DFT results

DFT-LDA gives NaCrSe2 (R-3m) (+2% biaxial strain in the (0001) plane) a calculated band gap of 0.61 eV. HSE06@PBE gives Li7SbO6 (R3) (+2.4% shear strain between [1-100] and [11-20]) a calculated band gap of 5.50 eV. PBE0@PBE gives K2MgH4 (I4/mmm) (+3.6% biaxial strain in the (001) plane, other dimensions held) a calculated band gap of 5.10 eV. GW (G₀W₀@PBEsol) predicts that cubic antiperovskite Na3OCl has a calculated band gap of 4.13 eV. GGA-PBE predicts that GaAl2N3 (P3m1) has a calculated band gap of 2.84 eV. Experiment gives GaAl2N3 (alloy, P63mc) a band gap of 4.87 eV (film, optical transmittance and reflectance). PBE0@PBE predicts that CaSnO2 (R3m) has a calculated band gap of 3.28 eV. HSE06+D3(BJ) gives Sb2SSeTe (R3m) (remark: doubtful: the step to a band edge, which was taken from another method's bands, may not hold here) a calculated band gap of 0.31 eV. GW (G₀W₀@PBE) gives Ge2HfZrO6 (P4/mmm) (at 10 GPa) a calculated band gap of 1.96 eV. GGA-PBEsol gives CdMnTe2 (Cm) (-0.75% biaxial strain in the (001) plane) a calculated band gap of 0.90 eV. Experimentally, unstrained CdMnTe2 (alloy, F-43m) has a band gap of 2.1 eV (293 K, optical absorption edge). GGA-PBE gives Fe2CoNi5 (Pmmm) (-1.6% biaxial strain in the (100) plane) a calculated band gap of 0.00 eV. GW (G₀W₀@PBE) gives cubic perovskite PbSnO3 a calculated band gap of 2.74 eV. Measurements on PbSnO3 (Fd-3m) find a band gap of 2.8 eV (powder, UV-vis diffuse reflectance). PBE0@PBE gives Na3BrI2 (P-3m1) (+2% biaxial strain in the (0001) plane) a calculated band gap of 5.07 eV.